Calculated properties

At the RPBE level, wurtzite boron phosphide(10-10) (8.3 Å thick layer) shows an electron affinity of 4.27 eV.
According to LDA, M'-yttrium tantalate(010) (P2/c) (10.8 Å thick layer) has an electron affinity of 3.72 eV.
At the r2SCAN level, zinc germanium nitride(11-20) (R3m) (8.1 Å thick layer) shows an electron affinity of 4.93 eV.
According to HSE06@PBE, cubic cadmium sulphide(110) (F-43m) (10.3 Å thick layer) has an electron affinity of 4.14 eV. Experiment gives CdS (P63mc) an electron affinity of 4.8 eV (single crystal, photoemission).